Computed values

monoclinic YSc3Al4N8 in Cm, monoclinic by GW (G0W0 from r2SCAN) → theoretical maximum gap around the Fermi energy 1.975 eV, theoretical ε(lowest unoccupied) − ε(highest occupied) 1.975 eV
hexagonal SbSeCl in P6_3mc, hexagonal, arsenic-on-selenium substitution, 1 of 18 replaced by HSE06+D3(BJ) → theoretical maximum gap around the Fermi energy 0.949 eV, total magnetization of the cell 1 μ_B, maximum local spin moment 0.095 μ_B
trigonal Pb2Bi2S3Po2 in P-3m1, trigonal, neutral helium at an interstitial site, 36-atom host supercell by DSH → theoretical maximum gap around the Fermi energy 0.603 eV, theoretical ε(lowest unoccupied) − ε(highest occupied) 0.603 eV
Mo2SeTe3 in P1, P substituting for Se (site 1 of 2), 1 in 4 by HSE06 → theoretical maximum gap around the Fermi energy 0.352 eV, theoretical ε(lowest unoccupied) − ε(highest occupied) 0.000 eV
La2MoO6 in P21/c, neutral He interstitial, 36-atom cell by r2SCAN0 → theoretical maximum gap around the Fermi energy 4.943 eV, theoretical ε(lowest unoccupied) − ε(highest occupied) 4.943 eV [measured: undoped La2MoO6 (I-42m): band gap 3.65 eV (powder, absorption edge from reflection spectrum)]
trigonal CsInVCl6 in P312, trigonal, neutral chlorine vacancy, 27-atom host supercell by WC (remark: not the ground state; doubtful) → theoretical maximum gap around the Fermi energy 0.537 eV
tetragonal ordered In0.5Al0.5P in P-4m2, tetragonal, neutral argon at an interstitial site, 32-atom host supercell by HSE06@PBE → theoretical maximum gap around the Fermi energy 2.254 eV, theoretical ε(lowest unoccupied) − ε(highest occupied) 2.254 eV [measured: In0.5Al0.5P (alloy, F-43m): smallest direct gap 2.69 eV (film, 5 K)]
monoclinic RbAgSe3 in C2/c, monoclinic, antimony-on-selenium substitution (4-fold site), 1 of 18 replaced by PBEsol+D3(BJ) → theoretical maximum gap around the Fermi energy 0.277 eV, theoretical ε(lowest unoccupied) − ε(highest occupied) 0.277 eV
tetragonal Li2TiF6 in P4_2/mnm, tetragonal, oxygen-on-fluorine substitution (site 1 of 2), 4.17% O substitution by DD-r2SCANH → theoretical maximum gap around the Fermi energy 6.923 eV, theoretical ε(lowest unoccupied) − ε(highest occupied) 6.923 eV, total magnetization of the cell 1 μ_B, maximum local spin moment 0.774 μ_B
LiZnCl3, neutral chlorine vacancy (4-fold site) in a sheet, 40-atom host supercell by HISS → theoretical maximum gap around the Fermi energy 3.559 eV, theoretical ε(lowest unoccupied) − ε(highest occupied) 2.212 eV, total magnetization of the cell 1 μ_B, maximum local spin moment 0.232 μ_B
monoclinic MgMnBi2S4Cl2 in C2/m, monoclinic by HSE06 (remark: not the ground state) → theoretical maximum gap around the Fermi energy 2.319 eV, theoretical ε(lowest unoccupied) − ε(highest occupied) 2.319 eV, maximum local spin moment 4.527 μ_B
InAl7As8 in Pmm2 by LMBJ → theoretical maximum gap around the Fermi energy 1.968 eV, theoretical ε(lowest unoccupied) − ε(highest occupied) 1.968 eV
orthorhombic Rb2H2SeO2Cl4 in Cmc2_1, orthorhombic by HSE06 → theoretical maximum gap around the Fermi energy 3.772 eV, theoretical ε(lowest unoccupied) − ε(highest occupied) 3.772 eV
monoclinic CSiO4 in P2_1, monoclinic, neutral oxygen vacancy (site 2 of 4), 24-atom host supercell by HSE06@PBE → theoretical maximum gap around the Fermi energy 7.508 eV, theoretical ε(lowest unoccupied) − ε(highest occupied) 7.508 eV
orthorhombic Pt3CdO6 in Cmmm, orthorhombic, gallium-on-cadmium substitution, 1 of 4 replaced by HSE06 → theoretical maximum gap around the Fermi energy 0.770 eV, theoretical ε(lowest unoccupied) − ε(highest occupied) 0.000 eV, total magnetization of the cell 0.997 μ_B, maximum local spin moment 0.091 μ_B
tetragonal Sr8AuAs5 in I-4, tetragonal, barium-on-strontium substitution (site 2 of 2), 1 of 16 replaced by HSE06 → theoretical maximum gap around the Fermi energy 1.469 eV, theoretical ε(lowest unoccupied) − ε(highest occupied) 1.469 eV
tetragonal Li2MgGeTe4 in I-4, tetragonal, antimony-on-tellurium substitution, 1 of 16 replaced by PBEsol → theoretical maximum gap around the Fermi energy 0.321 eV, theoretical ε(lowest unoccupied) − ε(highest occupied) 0.321 eV
Ga2AlAs3 in P31m, Cd substituting for Ga (site 1 of 2), 1 in 12 by PBEsol → theoretical maximum gap around the Fermi energy 0.570 eV, theoretical ε(lowest unoccupied) − ε(highest occupied) 0.000 eV
triclinic Hg2Zn5Se2Te5 in P1, triclinic, aluminum-on-mercury substitution (next to 4 Te), 1 of 4 replaced by PBEsol+D3(BJ) → theoretical maximum gap around the Fermi energy 0.468 eV, theoretical ε(lowest unoccupied) − ε(highest occupied) 0.000 eV
monoclinic CsGaS3 in P2_1/c, monoclinic, germanium-on-gallium substitution, 1 of 8 replaced by DD-PBE0 (remark: doubtful) → theoretical maximum gap around the Fermi energy 1.994 eV [measured: CsGaS3 (P21/c): optical gap 2.78 eV (at an unstated temperature, by diffuse reflectance spectroscopy, on a powder)]
CaFeO2Cl in C2/m, neutral Ca-on-Fe antisite, 30-atom cell by HSEsol (remark: not the ground state; doubtful) → theoretical maximum gap around the Fermi energy 1.388 eV
cubic YGaF6 in Fm-3m, cubic, hafnium-on-yttrium substitution, 1 of 8 replaced by HSE06 (remark: doubtful: the cell isn't fully relaxed) → theoretical maximum gap around the Fermi energy 8.641 eV, theoretical ε(lowest unoccupied) − ε(highest occupied) 0.000 eV
tetragonal Rb5AgO2Te in P4/mmm, tetragonal, lead-on-silver substitution, 1 of 4 replaced by PBEsol (remark: doubtful) → theoretical maximum gap around the Fermi energy 0.667 eV
BaW2O6 in C2/m by HSEsol → theoretical maximum gap around the Fermi energy 2.442 eV, theoretical ε(lowest unoccupied) − ε(highest occupied) 2.442 eV